{"compound": "MgSn3O4", "space_group": "Pmm2", "method": "r2SCAN+D3(BJ)", "volume [Å^3/atom]": 17.1}
{"compound": "Cd4Se3Te", "space_group": "Cm", "method": "PBEsol", "volume [Å^3/atom]": 29.2}
{"compound": "LaScSi2O7", "space_group": "C2", "system": "+0.8% biaxial strain in the (010) plane", "method": "r2SCAN", "volume [Å^3/atom]": 12.9}
{"compound": "Zr2SSe3", "space_group": "C2", "method": "MACE-MPA-0 (machine-learned potential)", "volume [Å^3/atom]": 35.1}
{"compound": "R8 Ge", "system": "at 2.5 gigapascals", "method": "PET-OMat-S (machine-learned potential)", "volume [Å^3/atom]": 20.8, "expt.": "Ge (Fd-3m) at ambient pressure: volume = 22.64 Å³/atom (298 K, diffraction)"}
{"compound": "defect chalcopyrite CdIn2Te4", "space_group": "I-4", "method": "PBE", "volume [Å^3/atom]": 37.3, "expt.": "volume = 34.10 Å³/atom (diffraction)"}
{"compound": "δ-AuSn", "space_group": "P6_3/mmc", "system": "+2% [11-20] uniaxial strain", "method": "PET-MAD-S 1.6 (machine-learned potential)", "volume [Å^3/atom]": 23.1, "expt.": "unstrained AuSn (P63/mmc): volume = 22.35 Å³/atom (diffraction)"}
{"compound": "YTaC2", "space_group": "R-3m", "method": "PBEsol", "volume [Å^3/atom]": 12.8}